Calculated properties

With DFT-PBE, we obtain for Mg substituting for Ti (site 3 of 3) in Ti6GaAlC2 (P4/mmm) (16.7% Mg) an average DOS within approximately ±0.4 eV of the Fermi level of 0.676 states/eV per atom. With DFT-PBEsol, we obtain for a neutral Fe monovacancy in L12 FePd$_{3}$ (32-atom cell, Fe-rich) a ΔE$_{f}$ of 1.4 eV. With DFT-PBE, we obtain for O substituting for N in TaMoN2 (P63/mmc) (25% O) an average DOS within approximately ±0.4 eV of the Fermi level of 0.285 states/eV per atom. With PW91, we obtain for the (001) surface of MgO (Fm-3m) (10.5 Å film) an ionization potential (IP) of 5.3 eV. Experimentally, MgO (Fm-3m) has an ionisation energy of 6.7 eV (MIES). With DFT-PBE, we obtain for Sb$_{2}$AsPO$_{10}$ (C2) a cell length a of 6.871 Å, a cell parameter along the b axis of 8.466 Å and a c of 7.188 Å. With BLYP, we obtain for LiGeNbO$_{5}$ (Pnma) a computed width of the largest electronic gap close to E$_{F}$ of 3.385 eV and a computed electronic gap between occupied and empty levels of 3.385 eV. With DFT-PBEsol, we obtain for the (100) face of ThCr2Si2-type Co$_{2}$ScSi$_{2}$ (7.5 Å film) an average nearest-neighbor distance ⟨d$_{NN}$⟩ of 2.335 Å, a geometric slab thickness excluding atomic radii of 5.882 Å and a minimum atomic pair distance r$_{min}$ of 2.201 Å. Calculations on the (11$\bar{2}$0) face of AlLaH$_{6}$ (R$\bar{3}$m) (16.1 Å film) with DFT-PBEsol yield a surface energy per unit area of 0.6 J m⁻². Calculations on the (010) face of BiScLi$_{2}$S$_{4}$ (C2/m) (7.6 Å film) with PET-OMat-S+D3(BJ) (machine-learned potential) yield a surface energy per unit area of 0.8 J m⁻². With SevenNet-l3i5 (machine-learned potential), we obtain for a Sb atom occupying a Si lattice site (next to 4 Ni) in Ni$_{3}$CoSi$_{8}$ (Pmmm) (1 in 16) an energy of substitution of 1.4 eV. Calculations on the (100) face of CuLaSrO$_{4}$ (I4mm) (7.6 Å film) with DFT (LDA) yield a surface energy per unit area of 1.2 J m⁻². Calculations on the (11$\bar{2}$0) face of CuPt-ordered In$_{0.5}$Ga$_{0.5}$As (10.4 Å film) with r2SCAN+D4 yield an electron affinity (EA) of 4.0 eV. With DFT-r2SCAN, we obtain for Al$_{4}$CuZnO$_{8}$ (F$\bar{4}$3m) (remark: doubtful) an average DOS within approximately ±0.4 eV of the Fermi level of 0.220 states/eV per atom and a DOS spin polarization near E$_{F}$ of -98.32 %. With DFT-PBE, we obtain for shandite Pb$_{2}$Ni$_{3}$S$_{2}$ a formation energy from the elements of -0.3 eV/atom. Calculations on the (11$\bar{2}$0) face of MgLi$_{5}$ (P$\bar{6}$m2) (7.7 Å film) with DFT-PBEsol yield an average DOS within approximately ±0.2 eV of the Fermi level of 0.471 states/eV per atom. With DFT-PBE, we obtain for the (010) face of Ga$_{2}$InAl$_{2}$P$_{3}$As$_{2}$ (Cm) (6.0 Å film) an average nearest-neighbor distance ⟨d$_{NN}$⟩ of 2.409 Å, a geometric slab thickness excluding atomic radii of 4.799 Å and a minimum atomic pair distance r$_{min}$ of 2.343 Å. With PET-MAD-S 1.6 (machine-learned potential), we obtain for Ni$_{2}$YSi$_{2}$ (I4/mmm) a volume of 15 Å3/atom. In experiments on it, the volume is 14.97 Å³/atom (diffraction). Calculations on a freestanding sheet of 3R-MoSSe (1 layer) with HSE06@PBE (remark: doubtful) yield an electron affinity (EA) of 3.2 eV. With SevenNet-0+D3(BJ) (machine-learned potential), we obtain for a Zn atom occupying an Al lattice site (site 4 of 5) in Al$_{5}$GaAs$_{6}$ (P3m1) (1 in 15) an energy of substitution of 0.5 eV. Calculations on a freestanding sheet of tantalum disulphide (R$\bar{3}$m) (2 layers) with DFT (LDA) yield an average DOS within approximately ±0.2 eV of the Fermi level of 0.495 states/eV per atom. Calculations on a Sn atom occupying a Sb lattice site (13-fold site) in Ag$_{3}$Co$_{3}$Sb$_{2}$ (P4mm) (25% Sn) with optB88-vdW yield an average DOS within approximately ±0.4 eV of the Fermi level of 0.913 states/eV per atom, a DOS spin polarization near E$_{F}$ of -38.38 %, a total spin magnetic moment of the cell of 6.698 Bohr magnetons and a largest local spin magnetic moment μ$_{spin}$ of 1.453 Bohr magnetons. With DFT-PBE, we obtain for the (11$\bar{2}$0) face of ordered GaP$_{0.5}$As$_{0.5}$ (P3m1) (9.8 Å film) an electron affinity (EA) of 3.8 eV. With DFT-PBEsol, we obtain for 2H-carborundum a θ$_{D}$ from elastic constants of 1140 K. Measurements on SiC (3C, F-43m) find a Debye temperature of 1200 K (300 K). With PBE+D3(BJ), we obtain for a freestanding sheet of TaSTe (R3m) (5 layers) a computed E$_{g}$ of 0.0 eV. Calculations on the (110) face of VScSi$_{4}$ (F222) (8.3 Å film) with DFT-PBEsol yield a surface energy per unit area of 2.0 J m⁻². Calculations on NiRuSi$_{4}$ (C2/m) with DFT-PBEsol yield a formation energy from the elements of -0.5 eV/atom. With WC, we obtain for the (110) face of PtMg$_{2}$Li (Fm$\bar{3}$m) (6.8 Å film) (remark: doubtful: it includes the strain energy of another functional's geometry) a surface energy per unit area of 1.1 J m⁻². With HSE06+D3(BJ), we obtain for the (11-20) surface of In2GaAl2P5 (R3m) (6.0 Å film) an ionization potential (IP) of 5.9 eV. With DFT-r2SCAN, we obtain for a Sb atom occupying an Ir lattice site in rutile-type iridium(IV) oxide (1 in 8) an average DOS within approximately ±0.4 eV of the Fermi level of 0.414 states/eV per atom. Calculations on a Ni atom occupying a Co lattice site (site 2 of 2) in Co$_{6}$WTa (P$\bar{6}$m2) (under +0.75% of biaxial strain in the (0001) plane, 8.33% Ni) with DFT (LDA) yield an average DOS within approximately ±0.4 eV of the Fermi level of 0.884 states/eV per atom. With PBE+D3(BJ), we obtain for a freestanding sheet of VAlTe$_{4}$ (P2/m) (1 layer) an average nearest-neighbor distance ⟨d$_{NN}$⟩ of 2.732 Å, a geometric thickness (center to center of the outermost atoms) of 3.563 Å, a cell length a of 3.321 Å and a cell parameter along the b axis of 7.016 Å. With DFT-PBE, we obtain for the (100) face of MnP-type palladium monosilicide (Pnma) (5.6 Å film) an average DOS within approximately ±0.2 eV of the Fermi level of 0.444 states/eV per atom.